- PbSeO$_{4}$ (P2$_{1}$/c): HSE06 energy of formation -0.93 eV per atom [measured: formation enthalpy = -609.2 kJ/mol (298 K)]
- CrTaO$_{4}$ (I4$_{1}$md): r2SCAN energy of formation -2.83 eV per atom
- LuPO$_{4}$ (P4/nbm): r2SCAN energy of formation -3.11 eV per atom [measured: LuPO4 (I41/amd): formation enthalpy = -1956 kJ/mol (powder, 298.15 K, oxide-melt solution calorimetry)]
- inverse Heusler TiFe$_{2}$Co: r2SCAN volume 12.3 Å³ per atom
- Tl2InGaSe4 (I-42m): r2SCAN+rVV10 energy to give off solid Se 1.32 eV per Se atom, mass that the first step gives off as Se 17.4 %
- SrBeSiO$_{4}$ (P6$_{3}$): r2SCAN volume 12.0 Å³ per atom
- LaBC$_{5}$ (C2): r2SCAN energy of formation -0.27 eV per atom
- TlCrS$_{2}$ (R$\bar{3}$m): PBE density 6.35 g/cm³, energy above competing phases 39 meV/atom, cohesive energy 3.63 eV/atom, states at Fermi level 0.15 per eV per atom
- Au2HfCl4F2 (Fmmm): r2SCAN+rVV10 volume 24.0 Å³ per atom
- Tl$_{2}$HgSe$_{4}$ (Cmc2$_{1}$): r2SCAN+rVV10 energy of formation -0.24 eV per atom
- RbNaCu$_{4}$P$_{2}$ (R3m): HSE06 calculated least direct gap 2.00 eV, density 3.52 g/cm³, energy above competing phases 38 meV/atom
- HgMn$_{7}$O$_{12}$ (Im$\bar{3}$): r2SCAN net moment 1.35 μB per atom
- AgBiS$_{2}$ (I4$_{1}$/amd): r2SCAN volume 22.5 Å³ per atom [measured: AgBiS2 (P-3m1): volume = 22.79 Å³/atom (diffraction)]
- CoTeCl (P6$_{3}$/mmc): r2SCAN+rVV10 net moment 0.00 μB per atom
- MnMoBr$_{6}$ (R$\bar{3}$): r2SCAN+U+rVV10 volume 26.6 Å³ per atom
- Mn$_{2}$FeGe (P4/mmm): r2SCAN energy of formation -0.11 eV per atom